Relaxed structures from a DFT study of Au on Ge's site in GeO2 (P42/mnm)

They can include metastable forms and reference structures, such as a clean host or a free molecule. Learned potentials proposed many of the starting structures, and made any amorphous part.

A periodic cell (AuGe31O64, charge -1, atomic moments summing to 1.9 μB), relaxed in r2SCAN with forces of up to 0.27 eV/Å left:
96
Lattice="0 8.8233 -5.7402 8.8233 0 -5.7402 -8.8233 0 -5.7402" pbc="T T T"
O 0.929 7.901 -15.584
Ge -4.403 8.822 -14.35
O -1.354 7.46 -14.335
Ge 0.009 8.822 -14.303
O 0.864 3.552 -12.923
O -0.852 5.266 -12.908
Ge -2.197 6.616 -12.911
Ge 2.222 6.608 -12.91
O -3.547 7.962 -12.908
O 0.873 7.956 -12.883
O 5.278 7.966 -12.923
O -1.335 3.047 -11.48
Ge -4.404 4.41 -11.48
Ge 0.009 4.396 -11.48
O 1.364 5.743 -11.48
O -3.058 5.756 -11.48
O -5.767 7.48 -11.48
O -1.342 7.472 -11.48
O 3.087 7.467 -11.48
Au -8.816 8.822 -11.476
Ge 0.008 8.822 -11.48
Ge 4.434 8.822 -11.48
O -3.547 3.553 -10.052
O -5.26 5.268 -10.051
O -0.851 5.267 -10.052
O -3.548 7.962 -10.052
O 0.874 7.956 -10.078
Ge -2.202 2.209 -10.026
Ge 2.239 2.23 -10.034
O 0.863 3.551 -10.038
O 5.276 3.555 -10.04
O 3.564 5.266 -10.041
Ge -6.604 6.611 -10.026
Ge -2.197 6.616 -10.049
Ge 2.222 6.609 -10.05
Ge 6.6 6.591 -10.034
O 5.278 7.966 -10.038
O -0.909 0.92 -9.845
Ge 0.008 8.822 -8.659
O -3.102 1.376 -8.588
O 1.372 1.36 -8.594
O 5.723 1.377 -8.633
O -5.74 3.073 -8.623
O -1.371 3.11 -8.588
O 3.083 3.074 -8.597
O 7.453 3.108 -8.632
Ge -8.816 4.41 -8.61
Ge -4.403 4.41 -8.611
Ge 0.008 4.41 -8.61
Ge 4.419 4.411 -8.61
O -7.437 5.712 -8.587
O -3.066 5.747 -8.623
O 1.386 5.712 -8.633
O 5.756 5.747 -8.597
O -5.705 7.444 -8.588
O 3.119 7.444 -8.633
O -1.354 7.46 -8.625
Ge -4.404 8.822 -8.61
O 0.929 7.904 -7.377
O -5.262 0.854 -7.183
O 3.565 0.86 -7.168
Ge -6.583 2.231 -7.186
Ge -2.205 2.213 -7.171
Ge 2.214 2.205 -7.171
Ge 6.621 2.209 -7.193
O -3.548 3.554 -7.179
O 0.868 3.554 -7.168
O 5.277 3.553 -7.169
O -5.259 5.267 -7.18
O -0.847 5.27 -7.182
O 3.563 5.267 -7.168
Ge -2.224 6.59 -7.186
Ge 2.219 6.611 -7.195
O -0.857 0.865 -7.144
Ge -4.417 -0.001 -5.74
O 1.358 1.348 -5.74
O 5.784 1.341 -5.74
O -3.07 1.354 -5.741
O -7.361 1.452 -5.74
O -5.716 3.098 -5.74
O -1.347 3.078 -5.741
O 3.075 3.065 -5.74
Ge -4.404 4.41 -5.74
Ge 0.008 4.425 -5.74
O -3.091 5.722 -5.74
O 1.351 5.775 -5.741
O -1.446 7.368 -5.74
O -5.261 0.855 -4.298
O -0.857 0.865 -4.337
O 3.564 0.858 -4.312
Ge -2.205 2.213 -4.311
Ge 2.214 2.205 -4.31
O 0.868 3.555 -4.312
O -0.848 5.269 -4.298
O 1.37 1.362 -2.885
O -0.911 0.918 -1.636

A periodic cell (AuGe31O64, charge +1), relaxed in r2SCAN with forces of up to 0.14 eV/Å left:
96
Lattice="0 8.8233 -5.7402 8.8233 0 -5.7402 -8.8233 0 -5.7402" pbc="T T T"
O 0.875 7.949 -15.688
Ge -0.002 4.415 -14.35
O 1.349 5.76 -14.347
O -1.353 7.475 -14.337
O 3.064 7.474 -14.347
O 0.862 3.554 -12.919
O -0.863 5.266 -12.911
Ge -2.21 6.619 -12.905
Ge 2.209 6.615 -12.909
O -3.562 7.966 -12.911
O 0.862 7.962 -12.892
O 5.27 7.962 -12.919
Au -0.002 0.003 -11.478
O 1.383 1.389 -11.479
O -1.336 3.044 -11.479
O 3.057 3.062 -11.479
Ge -4.414 4.415 -11.479
Ge 0.003 4.413 -11.479
Ge 4.409 4.414 -11.479
O -3.07 5.759 -11.479
O 1.351 5.755 -11.479
O 5.761 5.767 -11.479
O 7.435 7.44 -11.479
O -5.785 7.493 -11.479
O -1.35 7.479 -11.48
O 3.069 7.473 -11.479
Ge 4.411 8.821 -11.479
Ge -2.209 6.62 -10.054
O 0.863 7.96 -10.065
Ge -2.239 2.24 -10.04
Ge 2.226 2.232 -10.012
O -3.561 3.562 -10.047
O 0.861 3.553 -10.04
O 5.264 3.56 -10.045
O -5.267 5.268 -10.048
O -0.863 5.266 -10.047
O 3.554 5.27 -10.046
Ge -6.59 6.59 -10.04
Ge 2.209 6.614 -10.049
Ge 6.592 6.598 -10.012
O -3.563 7.966 -10.047
O 5.271 7.963 -10.039
O -0.88 0.88 -9.949
Ge -4.414 0.003 -8.609
Ge 4.409 0.003 -8.609
O -3.069 1.355 -8.607
O 1.348 1.354 -8.597
O 5.754 1.355 -8.612
O -5.753 3.076 -8.626
O -1.355 3.07 -8.607
O 3.07 3.076 -8.592
O 7.469 3.07 -8.612
Ge -4.414 4.415 -8.607
Ge -0.003 4.415 -8.609
Ge 4.409 4.415 -8.611
O -3.076 5.753 -8.626
O 1.35 5.76 -8.611
O 5.747 5.753 -8.592
O -1.354 7.476 -8.62
O 3.064 7.474 -8.612
Ge -0.002 0.003 -8.542
O 0.874 7.95 -7.271
O -5.275 0.867 -7.178
O -0.867 0.867 -7.153
O 3.558 0.863 -7.171
Ge -6.597 2.232 -7.206
Ge -2.215 2.215 -7.169
Ge 2.204 2.21 -7.164
Ge 6.584 2.24 -7.178
O -3.559 3.559 -7.173
O 0.857 3.563 -7.171
O 5.262 3.562 -7.171
O -5.27 5.27 -7.172
O -0.866 5.276 -7.178
O 3.556 5.268 -7.17
Ge -2.231 6.597 -7.205
Ge 2.234 6.59 -7.178
Ge -4.416 0.009 -5.739
Ge -0.003 0.003 -5.737
O 5.779 1.337 -5.739
O -3.074 1.356 -5.739
O 1.344 1.35 -5.739
O -1.356 3.075 -5.739
O 3.065 3.07 -5.739
Ge -0.008 4.417 -5.739
O 1.331 5.785 -5.739
O -5.275 0.867 -4.3
O -0.869 0.869 -4.326
O 3.557 0.863 -4.307
Ge -2.215 2.216 -4.309
Ge 2.204 2.21 -4.314
O 0.858 3.563 -4.307
O -0.867 5.276 -4.3
Ge -0.003 0.003 -2.939
O 1.348 1.354 -2.88
O -0.88 0.88 -1.531

A periodic cell (AuGe31O64, charge -3), relaxed in r2SCAN with forces of up to 0.21 eV/Å left:
96
Lattice="0 8.8233 -5.7402 8.8233 0 -5.7402 -8.8233 0 -5.7402" pbc="T T T"
O 0.955 7.871 -15.492
O -1.364 7.462 -14.327
O 0.843 3.544 -12.925
O -0.859 5.277 -12.906
Ge -2.206 6.619 -12.914
Ge 2.213 6.612 -12.915
O -3.549 7.965 -12.906
O 0.866 7.957 -12.876
O 5.278 7.979 -12.924
O -1.354 3.058 -11.482
Ge -0.003 4.392 -11.482
O 1.357 5.736 -11.483
O -3.069 5.755 -11.482
O -5.769 7.473 -11.482
O -1.351 7.474 -11.482
O 3.087 7.468 -11.483
Ge -4.433 8.822 -11.482
O -3.556 3.555 -10.055
O -5.27 5.271 -10.055
O -0.858 5.278 -10.058
Ge 2.214 6.61 -10.051
O -3.549 7.965 -10.058
O 0.867 7.955 -10.092
Ge -2.207 2.208 -10.017
Ge 2.221 2.224 -10.039
O 0.841 3.543 -10.04
O 5.269 3.553 -10.041
O 3.554 5.27 -10.042
Ge -6.621 6.62 -10.02
Ge -2.206 6.619 -10.05
Ge 6.599 6.601 -10.039
O 5.28 7.981 -10.04
O -0.959 0.968 -9.74
Ge -0.003 0.004 -8.576
O -3.154 1.405 -8.577
O 1.364 1.364 -8.585
O 5.675 1.401 -8.643
O -5.749 3.077 -8.623
O 3.074 3.077 -8.6
O -1.406 3.157 -8.577
O 7.421 3.151 -8.643
Ge -4.414 4.413 -8.61
Ge 0 4.413 -8.612
Ge 4.412 4.412 -8.614
O -7.423 5.676 -8.581
O -3.076 5.748 -8.623
O 1.405 5.67 -8.646
O 5.747 5.748 -8.6
O -5.675 7.424 -8.581
O 3.154 7.42 -8.646
O -1.365 7.462 -8.637
Ge 0.002 8.822 -8.648
O 0.962 7.861 -7.484
O -5.281 0.844 -7.184
O 3.549 0.861 -7.166
Ge -6.602 2.223 -7.184
Ge -2.215 2.215 -7.174
Ge 2.205 2.207 -7.173
Ge 6.619 2.205 -7.204
O 0.858 3.549 -7.165
O -3.556 3.555 -7.182
O 5.268 3.554 -7.168
O -5.271 5.272 -7.182
O -0.843 5.282 -7.184
O 3.554 5.269 -7.168
Ge -2.224 6.6 -7.184
Ge 2.206 6.617 -7.206
O -0.869 0.87 -7.132
Ge -0.001 0.001 -5.742
Ge 4.432 0.004 -5.742
O -7.378 1.446 -5.742
O -3.088 1.358 -5.741
O 1.351 1.35 -5.741
O 5.769 1.352 -5.741
O -5.722 3.104 -5.741
O -1.358 3.089 -5.741
O 3.068 3.07 -5.742
Ge -4.413 4.412 -5.742
Ge 0.002 4.433 -5.741
Ge 4.411 4.413 -5.741
O -3.103 5.72 -5.742
O 1.351 5.769 -5.742
O -1.448 7.377 -5.741
O -5.28 0.846 -4.299
O -0.867 0.868 -4.348
O 3.548 0.86 -4.317
Ge -2.213 2.214 -4.309
Ge 2.206 2.207 -4.31
O 0.858 3.549 -4.317
O -0.845 5.281 -4.299
Ge -4.412 0.001 -2.872
Ge 4.411 0.001 -2.871
O 1.363 1.364 -2.897
Ge -0.001 4.413 -2.872
O -0.953 0.957 -1.731
Au -0.002 -0.001 -0.001

A periodic cell (AuGe31O64, charge -2, atomic moments summing to 1 μB), relaxed in r2SCAN with forces of up to 0.21 eV/Å left:
96
Lattice="0 8.8233 -5.7402 8.8233 0 -5.7402 -8.8233 0 -5.7402" pbc="T T T"
O 0.927 7.894 -15.58
O -1.361 7.456 -14.338
O 0.863 3.56 -12.928
O -0.855 5.269 -12.908
Ge -2.198 6.617 -12.914
Ge 2.217 6.607 -12.918
O -3.547 7.958 -12.908
O 0.868 7.956 -12.889
O 5.263 7.96 -12.928
O -1.34 3.051 -11.481
Ge 0.007 4.393 -11.482
O 1.36 5.743 -11.484
O -3.06 5.753 -11.483
O -5.767 7.477 -11.484
O -1.344 7.473 -11.482
O 3.081 7.466 -11.484
Ge -4.422 8.822 -11.483
Ge 0.005 8.82 -11.483
Ge 4.433 8.818 -11.482
O -3.549 3.549 -10.057
O -5.265 5.269 -10.057
O -0.855 5.27 -10.057
Ge -2.199 6.616 -10.051
O -3.548 7.958 -10.057
O 0.87 7.954 -10.08
Ge -2.201 2.203 -10.025
Ge 2.248 2.24 -10.04
O 5.278 3.546 -10.03
O 0.861 3.558 -10.036
O 3.559 5.27 -10.031
Ge -6.615 6.616 -10.031
Ge 2.22 6.605 -10.05
Ge 6.585 6.576 -10.04
O 5.263 7.961 -10.036
O -0.924 0.936 -9.822
Ge 0.002 0 -8.579
O -3.114 1.377 -8.589
O 1.373 1.36 -8.597
O 5.717 1.373 -8.631
O -5.742 3.076 -8.631
O -1.379 3.12 -8.589
O 3.083 3.074 -8.594
O 7.45 3.111 -8.631
Ge -4.407 4.409 -8.616
Ge 0.005 4.409 -8.612
Ge 4.418 4.407 -8.609
O -7.44 5.705 -8.594
O -3.072 5.742 -8.63
O 1.39 5.697 -8.636
O 5.753 5.74 -8.594
O -5.706 7.444 -8.594
O 3.124 7.438 -8.636
O -1.363 7.457 -8.628
Ge -4.407 8.82 -8.612
Ge 0.009 8.816 -8.646
Ge 4.416 8.82 -8.612
O 0.937 7.881 -7.404
O -5.254 0.855 -7.188
O 3.559 0.859 -7.167
Ge -6.575 2.24 -7.184
Ge -2.209 2.211 -7.176
Ge 2.209 2.2 -7.173
Ge 6.626 2.2 -7.194
O -3.548 3.546 -7.194
O 0.865 3.547 -7.169
O 5.276 3.547 -7.167
O -5.268 5.271 -7.195
O -0.85 5.26 -7.187
O 3.561 5.267 -7.168
Ge -2.237 6.577 -7.185
Ge 2.212 6.613 -7.2
O -0.86 0.863 -7.145
O 1.354 1.344 -5.742
O 5.778 1.339 -5.74
O -3.07 1.35 -5.742
O -7.319 1.493 -5.742
O -5.694 3.123 -5.742
O -1.35 3.074 -5.742
O 3.071 3.064 -5.742
Ge -4.407 4.408 -5.742
Ge 0.004 4.423 -5.743
Ge 4.417 4.409 -5.742
O -3.118 5.692 -5.743
O 1.351 5.766 -5.744
O -1.497 7.325 -5.742
Au 0.006 8.818 -5.742
O -5.253 0.856 -4.297
O -0.858 0.861 -4.335
O 3.557 0.858 -4.316
Ge -2.207 2.21 -4.308
Ge 2.209 2.2 -4.311
O 0.865 3.548 -4.316
O -0.852 5.257 -4.297
O 1.371 1.361 -2.887
Ge 0.005 4.409 -2.872
O -0.916 0.922 -1.644

A periodic cell (AuGe31O64, atomic moments summing to 0.9 μB), relaxed in r2SCAN with forces of up to 0.21 eV/Å left:
96
Lattice="0 8.8233 -5.7402 8.8233 0 -5.7402 -8.8233 0 -5.7402" pbc="T T T"
O 0.88 7.951 -15.671
Ge -4.404 8.822 -14.35
O -1.345 7.462 -14.334
O 0.872 3.552 -12.922
O -0.854 5.261 -12.911
Ge -2.199 6.615 -12.908
Ge 2.216 6.615 -12.918
O -3.547 7.965 -12.909
O 0.867 7.963 -12.899
O 5.279 7.96 -12.922
O -1.33 3.043 -11.474
Ge -4.404 4.41 -11.48
Ge 0.011 4.401 -11.48
O 1.363 5.745 -11.489
O -3.06 5.755 -11.48
O -5.771 7.484 -11.487
O -1.342 7.473 -11.48
O 3.086 7.467 -11.489
Au -8.814 8.822 -11.481
Ge 0.008 8.822 -11.48
Ge 4.429 8.82 -11.48
O -5.262 5.269 -10.05
O -0.849 5.267 -10.051
O 3.572 5.259 -10.053
Ge -2.199 6.614 -10.053
Ge 2.228 6.603 -10.06
O 0.881 7.949 -10.086
Ge -2.219 2.226 -10.016
Ge 2.232 2.225 -10.023
O 0.858 3.539 -10.041
O -3.552 3.559 -10.049
O 5.28 3.551 -10.042
Ge -6.597 6.604 -10.048
Ge 6.606 6.599 -10.023
O -3.554 7.96 -10.049
O 5.292 7.972 -10.041
O -0.924 0.932 -9.838
Ge 0.03 8.801 -8.671
O -3.109 1.384 -8.58
O 1.368 1.352 -8.594
O -5.741 3.071 -8.624
O -1.378 3.116 -8.58
O 3.081 3.072 -8.597
Ge -8.816 4.411 -8.61
Ge -4.407 4.414 -8.609
Ge 0.008 4.411 -8.61
Ge 4.424 4.407 -8.612
O -3.064 5.748 -8.623
O 1.394 5.705 -8.641
O 5.758 5.75 -8.597
O -7.464 5.753 -8.61
O 3.125 7.436 -8.641
O -5.745 7.47 -8.61
O -1.352 7.469 -8.627
Ge -0.013 0.02 -8.549
O 0.942 7.888 -7.383
O -5.275 0.849 -7.179
O 3.57 0.861 -7.171
Ge -6.589 2.223 -7.197
Ge -2.211 2.218 -7.161
Ge 2.215 2.206 -7.168
Ge 6.614 2.217 -7.172
O -3.555 3.562 -7.168
O 0.865 3.554 -7.169
O 5.279 3.552 -7.17
O -5.263 5.27 -7.179
O -0.842 5.283 -7.179
O 3.569 5.262 -7.172
Ge -2.215 6.596 -7.197
Ge 2.236 6.594 -7.205
O -0.865 0.872 -7.134
Ge -4.412 0.001 -5.74
O 1.357 1.348 -5.74
O 5.788 1.337 -5.734
O -7.412 1.403 -5.74
O -3.069 1.353 -5.732
O -5.745 3.069 -5.74
O -1.346 3.076 -5.732
O 3.076 3.066 -5.74
Ge -4.403 4.411 -5.74
Ge 0.006 4.419 -5.74
O -3.062 5.752 -5.74
O 1.347 5.778 -5.746
O -1.395 7.418 -5.74
O -5.262 0.862 -4.299
O -0.85 0.857 -4.321
O 3.563 0.856 -4.311
Ge -2.199 2.206 -4.303
Ge 2.215 2.206 -4.312
O 0.87 3.561 -4.309
O -0.855 5.269 -4.299
Ge -4.404 -0.001 -2.87
O -3.061 1.351 -2.87
O 1.361 1.359 -2.886
O -1.343 3.068 -2.87
O -0.863 0.87 -1.55

A periodic cell (AuGe31O64, charge +1), relaxed in HSE06 with forces of up to 0.26 eV/Å left:
96
Lattice="0 8.8233 -5.7402 8.8233 0 -5.7402 -8.8233 0 -5.7402" pbc="T T T"
O 0.864 7.96 -15.702
Ge -0.003 4.415 -14.35
O 1.354 5.765 -14.348
O -1.358 7.47 -14.337
O 3.059 7.469 -14.348
O 0.857 3.556 -12.918
O -0.857 5.262 -12.911
Ge -2.209 6.62 -12.905
Ge 2.21 6.614 -12.91
O -3.567 7.972 -12.911
O 0.856 7.968 -12.896
O 5.268 7.967 -12.918
Au -0.002 0.002 -11.476
O 1.374 1.38 -11.48
O -1.343 3.042 -11.479
O 3.049 3.054 -11.479
Ge -4.414 4.415 -11.479
Ge 0.004 4.414 -11.479
Ge 4.409 4.415 -11.479
O -3.065 5.764 -11.479
O 1.355 5.76 -11.479
O 5.769 5.775 -11.479
O 7.444 7.45 -11.48
O -5.787 7.486 -11.479
O -1.355 7.474 -11.48
O 3.063 7.469 -11.479
Ge 4.41 8.82 -11.479
Ge -2.208 6.62 -10.053
O 0.857 7.967 -10.062
O -0.869 0.87 -9.962
Ge -2.241 2.242 -10.041
Ge 2.224 2.23 -10.013
O -3.566 3.566 -10.047
O 0.856 3.556 -10.04
O 5.259 3.564 -10.047
O -5.263 5.263 -10.047
O -0.857 5.262 -10.047
O 3.559 5.265 -10.047
Ge -6.587 6.588 -10.042
Ge 2.21 6.614 -10.048
Ge 6.594 6.599 -10.013
O -3.567 7.972 -10.047
O 5.268 7.968 -10.04
Ge -4.414 0.003 -8.609
Ge 4.409 0.003 -8.609
O -3.064 1.36 -8.608
O 1.353 1.359 -8.597
O 5.76 1.36 -8.61
O -5.757 3.071 -8.624
O -1.36 3.065 -8.608
O 3.066 3.072 -8.595
O 7.464 3.064 -8.61
Ge -4.414 4.415 -8.604
Ge -0.003 4.415 -8.609
Ge 4.409 4.415 -8.614
O -3.071 5.758 -8.624
O 1.355 5.765 -8.61
O 5.752 5.758 -8.595
O -1.359 7.471 -8.621
O 3.059 7.469 -8.61
Ge -0.002 0.003 -8.544
O 0.863 7.961 -7.256
O -5.273 0.862 -7.178
O -0.861 0.861 -7.156
O 3.562 0.857 -7.171
Ge -6.599 2.23 -7.205
Ge -2.215 2.215 -7.17
Ge 2.203 2.209 -7.165
Ge 6.582 2.241 -7.176
O -3.564 3.564 -7.171
O 0.852 3.567 -7.171
O 5.258 3.566 -7.171
O -5.265 5.265 -7.172
O -0.861 5.273 -7.178
O 3.56 5.263 -7.171
Ge -2.23 6.599 -7.205
Ge 2.236 6.588 -7.177
Ge -4.415 0.009 -5.739
Ge -0.003 0.003 -5.738
O 5.782 1.343 -5.739
O -3.069 1.36 -5.739
O 1.35 1.355 -5.739
O -1.36 3.069 -5.739
O 3.06 3.066 -5.739
Ge -0.009 4.416 -5.739
O 1.338 5.787 -5.739
O -5.273 0.862 -4.3
O -0.862 0.862 -4.322
O 3.562 0.857 -4.307
Ge -2.215 2.216 -4.308
Ge 2.203 2.209 -4.313
O 0.852 3.567 -4.307
O -0.862 5.273 -4.3
Ge -0.003 0.003 -2.936
O 1.353 1.359 -2.88
O -0.868 0.869 -1.516

A periodic cell (AuGe31O64, net moment 1 μB), relaxed in HSE06:
96
Lattice="0 8.8233 -5.7402 8.8233 0 -5.7402 -8.8233 0 -5.7402" pbc="T T T"
O 0.866 7.965 -15.683
Ge -4.403 8.822 -14.35
O -1.352 7.458 -14.334
O 0.867 3.555 -12.921
O -0.849 5.255 -12.912
Ge -2.199 6.615 -12.909
Ge 2.215 6.615 -12.919
O -3.553 7.969 -12.909
O 0.859 7.971 -12.902
O 5.276 7.964 -12.921
O -1.333 3.037 -11.474
Ge -4.403 4.41 -11.48
Ge 0.01 4.402 -11.481
O -3.055 5.759 -11.48
O 1.367 5.751 -11.49
O -5.777 7.481 -11.486
O -1.347 7.467 -11.48
O 3.079 7.463 -11.49
Au -8.815 8.822 -11.481
Ge 0.008 8.822 -11.48
Ge 4.428 8.821 -11.481
O -5.258 5.266 -10.05
O -0.845 5.26 -10.051
O 3.576 5.255 -10.053
Ge -2.198 6.615 -10.051
Ge 2.228 6.602 -10.06
O 0.875 7.955 -10.086
Ge -2.216 2.224 -10.015
Ge 2.23 2.224 -10.025
O 0.855 3.543 -10.043
O -3.555 3.562 -10.048
O 5.276 3.555 -10.042
Ge -6.599 6.606 -10.049
Ge 6.606 6.6 -10.025
O -3.558 7.965 -10.049
O 5.287 7.975 -10.043
O -0.919 0.927 -9.841
Ge 0.032 8.798 -8.669
Ge -0.016 0.023 -8.551
O -3.101 1.386 -8.579
O 1.373 1.359 -8.594
O -5.746 3.067 -8.621
O -1.379 3.108 -8.579
O 3.077 3.068 -8.6
Ge -8.815 4.41 -8.61
Ge -4.407 4.414 -8.608
Ge 0.008 4.41 -8.61
Ge 4.424 4.407 -8.613
O 1.396 5.713 -8.642
O -7.46 5.76 -8.611
O -3.06 5.753 -8.62
O 5.762 5.753 -8.6
O 3.117 7.435 -8.642
O -5.752 7.467 -8.611
O -1.356 7.462 -8.627
Ge -4.403 8.822 -8.61
O 0.936 7.894 -7.379
O -5.27 0.846 -7.177
O 3.575 0.856 -7.172
Ge -6.59 2.221 -7.196
Ge -2.212 2.219 -7.16
Ge 2.215 2.206 -7.169
Ge 6.615 2.215 -7.171
O -3.559 3.566 -7.167
O 0.862 3.561 -7.169
O 5.275 3.556 -7.17
O -5.259 5.266 -7.179
O -0.838 5.277 -7.178
O 3.571 5.259 -7.173
Ge -2.214 6.597 -7.196
Ge 2.233 6.597 -7.206
O -0.859 0.866 -7.134
Ge -4.412 0 -5.74
O 5.793 1.34 -5.734
O -7.417 1.397 -5.74
O -3.063 1.357 -5.731
O 1.363 1.354 -5.74
O -5.749 3.065 -5.74
O -1.35 3.07 -5.731
O 3.072 3.062 -5.74
Ge -4.403 4.41 -5.74
Ge 0.007 4.419 -5.74
O -3.058 5.756 -5.74
O 1.35 5.784 -5.746
O -1.39 7.424 -5.74
O -0.843 0.85 -4.318
O -5.259 0.857 -4.3
O 3.57 0.852 -4.311
Ge -2.199 2.206 -4.301
Ge 2.216 2.205 -4.311
O 0.866 3.566 -4.309
O -0.85 5.266 -4.3
O -3.054 1.354 -2.869
O 1.369 1.363 -2.886
O -1.346 3.061 -2.869
O -0.85 0.857 -1.537

A periodic cell (AuGe31O64, charge -1, net moment 2 μB), relaxed in HSE06:
96
Lattice="0 8.8233 -5.7402 8.8233 0 -5.7402 -8.8233 0 -5.7402" pbc="T T T"
O 0.919 7.911 -15.59
Ge -4.403 8.822 -14.35
O -1.362 7.452 -14.336
Ge 0.008 8.822 -14.306
O 0.86 3.557 -12.922
O -0.849 5.26 -12.909
Ge -2.198 6.616 -12.912
Ge 2.223 6.608 -12.911
O -3.554 7.965 -12.908
O 0.866 7.964 -12.884
O 5.273 7.97 -12.921
O -1.333 3.038 -11.48
Ge -4.403 4.41 -11.48
Ge 0.008 4.398 -11.48
O -3.054 5.76 -11.48
O 1.367 5.75 -11.48
O -5.776 7.481 -11.48
O -1.348 7.466 -11.48
O 3.08 7.463 -11.48
Au -8.815 8.822 -11.479
Ge -4.416 8.822 -11.48
Ge 0.008 8.822 -11.48
O -3.549 3.556 -10.051
O -5.258 5.265 -10.051
O -0.849 5.26 -10.052
O -3.554 7.965 -10.052
O 0.867 7.963 -10.076
Ge -2.196 2.204 -10.025
Ge 2.242 2.232 -10.037
O 0.86 3.557 -10.039
O 5.272 3.558 -10.039
O 3.568 5.263 -10.04
Ge -6.61 6.617 -10.025
Ge -2.198 6.616 -10.049
Ge 2.223 6.608 -10.05
Ge 6.598 6.588 -10.037
O 5.273 7.97 -10.039
O -0.902 0.911 -9.849
Ge 0.008 8.822 -8.656
O -3.093 1.377 -8.588
O 1.379 1.368 -8.595
O 5.731 1.377 -8.632
O -5.744 3.07 -8.62
O -1.37 3.1 -8.588
O 3.08 3.071 -8.6
O 7.454 3.1 -8.632
Ge -8.815 4.41 -8.61
Ge -4.403 4.41 -8.611
Ge 0.008 4.41 -8.61
Ge 4.42 4.41 -8.61
O -7.437 5.721 -8.588
O 1.387 5.721 -8.632
O -3.063 5.75 -8.62
O 5.76 5.751 -8.6
O -5.714 7.444 -8.588
O 3.109 7.444 -8.632
O -1.362 7.452 -8.625
Ge -4.403 8.822 -8.61
O 0.919 7.911 -7.371
O -5.257 0.851 -7.182
O 3.571 0.856 -7.168
Ge -6.581 2.232 -7.183
Ge -2.206 2.213 -7.171
Ge 2.214 2.205 -7.172
Ge 6.627 2.204 -7.195
O -3.551 3.558 -7.181
O 0.865 3.561 -7.168
O 5.274 3.556 -7.169
O -5.256 5.263 -7.181
O -0.843 5.264 -7.182
O 3.565 5.265 -7.169
Ge -2.225 6.588 -7.183
Ge 2.213 6.617 -7.195
O -0.85 0.857 -7.144
Ge 4.433 -0.001 -5.74
O 5.793 1.34 -5.74
O -3.063 1.358 -5.74
O 1.365 1.355 -5.74
O -7.357 1.456 -5.74
O -5.714 3.1 -5.74
O -1.351 3.071 -5.74
O 3.071 3.061 -5.74
Ge -4.403 4.41 -5.74
Ge 0.009 4.423 -5.74
O -3.093 5.72 -5.74
O 1.35 5.783 -5.74
O -1.45 7.365 -5.74
O -5.256 0.851 -4.299
O -0.85 0.857 -4.337
O 3.571 0.856 -4.312
Ge -2.206 2.213 -4.31
Ge 2.214 2.205 -4.309
O 0.865 3.561 -4.312
O -0.844 5.264 -4.299
O 1.378 1.369 -2.885
O -0.903 0.91 -1.631

A periodic cell (AuGe31O64, charge -3), relaxed in HSE06:
96
Lattice="0 8.8233 -5.7402 8.8233 0 -5.7402 -8.8233 0 -5.7402" pbc="T T T"
O 0.968 7.857 -15.449
O -1.381 7.445 -14.333
O 0.837 3.556 -12.926
O -0.858 5.268 -12.906
Ge -2.205 6.62 -12.915
Ge 2.212 6.611 -12.915
O -3.557 7.967 -12.906
O 0.858 7.966 -12.869
O 5.267 7.986 -12.926
O -1.353 3.05 -11.482
Ge -0.006 4.389 -11.482
O 1.363 5.744 -11.482
O -3.064 5.76 -11.482
O -5.775 7.472 -11.482
O -1.361 7.464 -11.482
O 3.08 7.462 -11.482
Ge -4.436 8.819 -11.482
O -3.56 3.559 -10.056
O -5.265 5.266 -10.056
O -0.858 5.268 -10.058
O -3.557 7.967 -10.058
O 0.857 7.966 -10.094
Ge -2.194 2.195 -10.016
Ge 2.236 2.237 -10.048
O 0.837 3.556 -10.038
O 5.265 3.558 -10.033
O 3.557 5.267 -10.033
Ge -6.63 6.631 -10.016
Ge -2.205 6.62 -10.049
Ge 2.212 6.612 -10.049
Ge 6.586 6.587 -10.048
O 5.267 7.986 -10.038
O -0.966 0.972 -9.709
O 5.669 1.41 -8.651
O 7.413 3.156 -8.651
O 1.409 5.67 -8.651
O 3.154 7.415 -8.651
Ge -0.001 0.001 -8.595
O -3.154 1.41 -8.572
O 1.38 1.381 -8.592
O -5.751 3.075 -8.621
O 3.073 3.075 -8.602
O -1.411 3.156 -8.572
Ge -4.412 4.412 -8.611
Ge -0.001 4.413 -8.612
Ge 4.411 4.413 -8.612
O -7.415 5.67 -8.572
O -3.074 5.75 -8.621
O 5.749 5.751 -8.602
O -5.67 7.415 -8.572
O -1.381 7.445 -8.63
O 0.967 7.856 -7.515
O -5.268 0.839 -7.186
O 3.557 0.859 -7.165
Ge -6.587 2.237 -7.176
Ge -2.213 2.214 -7.175
Ge 2.204 2.205 -7.175
Ge 6.629 2.195 -7.208
O -3.559 3.558 -7.19
O 0.857 3.557 -7.165
O 5.264 3.559 -7.168
O -5.267 5.267 -7.191
O -0.838 5.27 -7.186
O 3.558 5.266 -7.168
Ge -2.238 6.587 -7.176
Ge 2.193 6.63 -7.207
O -0.859 0.859 -7.129
Ge 0 0.001 -5.742
Ge 4.435 0.006 -5.742
O -3.081 1.364 -5.742
O 1.36 1.361 -5.742
O 5.775 1.353 -5.742
O -7.318 1.506 -5.742
O -5.691 3.135 -5.742
O -1.364 3.082 -5.742
O 3.063 3.065 -5.742
Ge -4.413 4.412 -5.742
Ge 0.005 4.437 -5.742
Ge 4.411 4.413 -5.742
O -3.134 5.69 -5.742
O 1.352 5.776 -5.741
O -1.507 7.318 -5.742
O -0.859 0.86 -4.354
O -5.268 0.839 -4.298
O 3.556 0.859 -4.318
Ge -2.214 2.214 -4.309
Ge 2.204 2.205 -4.309
O 0.856 3.558 -4.318
O -0.838 5.269 -4.298
Ge -4.412 0.001 -2.872
Ge -0.001 0.001 -2.888
Ge 4.411 0.001 -2.872
O 1.38 1.381 -2.89
Ge -0.001 4.413 -2.871
O -0.967 0.97 -1.774
Au -0.002 -0.001 -0.002
